Calculated properties

Q: What does SevenNet-l3i5 (machine-learned potential) give for the RhCo3Ni2 (11-20) surface (P3m1) (3.8 Å film)?
A: The surface energy γ is 2.2 J/m^2.

Task: estimate the DFT-r2SCAN result for In substituting for Mg in Mg2HfPd9 (P4/mmm) (1 in 4).
Answer: ΔE_sub -0.2 eV

Task: estimate the MACE-MPA-0 (machine-learned potential) result for HfNb2C3 (P-3m1) (remark: without LO-TO splitting).
Answer: highest-frequency Γ mode without LO–TO splitting 630 1/cm

Task: estimate the DFT (LDA) result for the gallium(II) sulfide (010) surface (Pnnm) (9.3 Å film).
Answer: work function φ 4.9 eV
Experiment gives GaS (P63/mmc) a work function of 5.8 eV (ultraviolet photoemission in ultrahigh vacuum).

Task: estimate the DFT-r2SCAN result for In substituting for Ga (10-fold site) in YRuGa3 (Pm-3m) (1 in 18).
Answer: ΔE_sub 0.6 eV

Task: estimate the HISS+SOC result for CsAuSe3 (C2/c).
Answer: calculated minimum direct band gap 2.667 eV

Q: What does DFT-r2SCAN give for LaZr15Si8 (Imm2)?
A: The a is 9.538 Å, the b is 10.71 Å and the c-axis lattice parameter is 9.340 Å.

Task: estimate the LDA+U result for Cu_i^{0} in SrSiV2O8 (P-3) (36-atom cell).
Answer: net magnetic moment of the simulation cell (spin only) 0.998 Bohr magnetons and highest spin magnetic moment among all atomic sites 0.337 Bohr magnetons

Q: What does DFT-PBEsol give for MnCo3 (R-3m) (remark: doubtful; without LO-TO splitting)?
A: The highest-frequency Γ mode without LO–TO splitting is 305 1/cm.

Q: What does DFT-PBEsol give for a film, in (110) orientation, of ScAuAgGa (about 9 Å thick, with Cu for the outermost Ag)?
A: The mean nearest-neighbour (NN) spacing is 2.605 Å, the thickness t measured between outermost atomic centres is 7.799 Å and the first-neighbor distance from a substitutional site to the film's host atoms is 2.489 Å.

Q: What does DFT-HSE06 give for the SrAuP (11-20) surface (P-6m2) (4.3 Å film)?
A: The ionization potential is 3.7 eV.

Q: What does DFT-HSE06 give for cadmium oxalate (P2_1/c)?
A: The a is 5.924 Å, the b is 5.404 Å, the c-axis lattice parameter is 6.489 Å and the β (conventional cell) is 124.2 °.

Q: What does r2SCAN+D3(BJ) give for a nanosheet of Al3B5N5P3 (Cm) (1 layer) (remark: doubtful)?
A: The electron affinity χ is 3.9 eV.

Task: estimate the TPSS result for SrCaScAgTe4 (P2/m).
Answer: volume 31 Å³ per atom

Q: What does vdW-DF-C09 give for Ca5AuZn4 (P4/mmm)?
A: The compression modulus is 44 GPa.

Q: What does rMS-RPBEl give for Sr_Lu in KLi2LuSb2 (P-3m1) (1 in 4)?
A: The calculated widest band gap in the vicinity of the Fermi level is 0.784 eV and the calculated highest occupied to lowest unoccupied eigenvalue gap is 0.000 eV.

Task: estimate the DFT-HSE06 result for the BaSrIn (110) surface (F-43m) (11.5 Å film) (remark: doubtful: it includes the strain energy of another functional's geometry).
Answer: surface energy γ 0.4 J/m^2

Task: estimate the DFT-r2SCAN result for a neutral V-on-Rh antisite (14-fold site) in Sc2VRh5B2 (P4/mbm) (40-atom cell) (remark: doubtful).
Answer: maximum host-atom displacement Δr_max 0.056 Å

Task: estimate the HSE06+D3(BJ) result for HfTa2Se6 (C2/m).
Answer: near-Fermi-level density of states (DOS, window half-width ≈ 0.2 eV) 0.400 states/eV per atom

Task: estimate the BEEF-vdW result for TaW6 (R-3).
Answer: near-Fermi-level density of states (DOS, window half-width ≈ 0.2 eV) 0.375 states/eV per atom

Q: What does DFT-r2SCAN give for Re_W (next to 8 V and 6 W) in TaV2W3 (P4/mmm) (1 in 12)?
A: The near-Fermi-level density of states (DOS, window half-width ≈ 0.4 eV) is 0.738 states/eV per atom.

Task: estimate the rev-vdW-DF2 result for AsSeCl (P2_1/m).
Answer: compression modulus 25 GPa

Task: estimate the OFR2 result for Sn substituting for Bi (site 1 of 2) in rhombohedral BaBiO3 (R-3) (1 in 6).
Answer: calculated widest band gap in the vicinity of the Fermi level 0.585 eV and calculated highest occupied to lowest unoccupied eigenvalue gap 0.000 eV

Q: What does DFT-r2SCAN give for the MgLaAgIn (110) surface (F-43m) (7.7 Å film)?
A: The surface energy γ is 0.8 J/m^2.

Task: estimate the DFT-r2SCAN result for Ta2CoAl3 (R-3m).
Answer: near-Fermi-level density of states (DOS, window half-width ≈ 0.4 eV) 0.708 states/eV per atom

Task: estimate the DFT-r2SCAN result for Zr2CoPtCu2Al2 (P-4m2).
Answer: a 4.378 Å, c-axis lattice parameter 6.303 Å, D_calc 8.490 g/cm^3, mean nearest-neighbour (NN) spacing 2.671 Å and average bond length from Co to its 8 closest atoms 2.659 Å

Task: estimate the DFT-HSE06 result for Al2O3 (Pm).
Answer: calculated widest band gap in the vicinity of the Fermi level 6.295 eV and calculated highest occupied to lowest unoccupied eigenvalue gap 6.295 eV
In experiments on Al2O3 (phase not stated), the band gap is 8.7 eV.

Task: estimate the r2SCAN+SOC result for the (100) surface of Y2Sc2AlN5 (C2/m) (4.7 Å film) (remark: doubtful).
Answer: work function φ 3.0 eV

Task: estimate the DFT-r2SCAN result for S_As (next to 1 Al and 3 Ga) in Ga2Al2AsSb3 (Pm) (1 in 4).
Answer: a 8.601 Å, b 4.306 Å, c-axis lattice parameter 11.91 Å, average bond length at the dopant site (4 nearest neighbors) 2.515 Å and volume change per atom 0.096 %

Task: estimate the MEAM (force field) result for the (311) surface of L12 TiPt3 (Pm-3m) (5.9 Å film).
Answer: surface energy γ 2.7 J/m^2

Q: What does BEEF-vdW give for the CrMoCN (11-20) surface (P3m1) (4.2 Å film)?
A: The work function φ is 4.4 eV.

Q: What does GFN1-xTB (tight binding) give for a neutral S vacancy (site 6 of 7) in NbW3S7Se (Cm) (24-atom cell)?
A: The near-Fermi-level density of states (DOS, window half-width ≈ 0.4 eV) is 0.198 states/eV per atom.